r2SCAN+U gives NiNb₂O₆ [P321, no. 150] (remark: without LO-TO splitting) a top optical phonon of 867 cm-1. When NiNb2O6 (columbite, orthorhombic, Pbcn) is measured, the highest zone-centre phonon is 882 cm⁻¹ (powder, 300 K, micro-Raman).
r2SCAN+rVV10 gives ordered Ba₀.₅Sr₀.₅Te [R3̄m, no. 166] a theoretical least direct gap of 2.50 eV and a theoretical band gap with spin-orbit coupling of 1.68 eV.